Formula	Symmetry	Functional	Bulk modulus B [GPa]	measured
La2MgZn2	Cmmm	r²SCAN	38	-
Ni4MnLa2Ge3	P-4m2	r²SCAN	115	-
PtYBa2O6	Fm-3m	r²SCAN	148	-
BaAg2AuIn	Imm2	r²SCAN	57	-
Ga4ZnIr	I4/mcm	r²SCAN	107	-
Ga5FeHf	P4/mmm	r²SCAN	108	-
AuNi3As8	R-3	r²SCAN	121	-
Zn2Pd3Y	P6_3/mmc	r²SCAN	121	-
Bi2PtSc6	P-62m	r²SCAN	76	-
La6Sb3P2Te	C2/m	r2SCAN+rVV10	64	-
Au2Sr3	P4/mbm	r²SCAN	34	-
InPd4Ca5	P4/mmm	r²SCAN	54	-
In2SbTe	P4/mmm	r2SCAN+rVV10	55	-
Sc2Cu2Zn	P4/mbm	r²SCAN	93	-
Pd2Te3	R-3m	r2SCAN+rVV10	66	-
YCoB4	Pbam	r²SCAN	202	-
BaSrVS4	P21/m	r2SCAN+rVV10	37	-
C10H8N6O4Tl2	P21/c	r2SCAN+rVV10	22	-
BiCaO2I	Cmcm	r²SCAN	45	-
Zn3NiTa2	P6_3/mmc	r²SCAN	182	-
Ge2TeSe	R-3m	r²SCAN	57	Ge2TeSe (alloy, R3m): bulk modulus 43 GPa (synchrotron powder XRD in a diamond anvil cell)
Hf3Pt5	P4/mmm	r²SCAN	204	-
Pt4PdNi	P4/mmm	r²SCAN	242	-
Cd3SiO5	P4/nmm	r²SCAN	140	-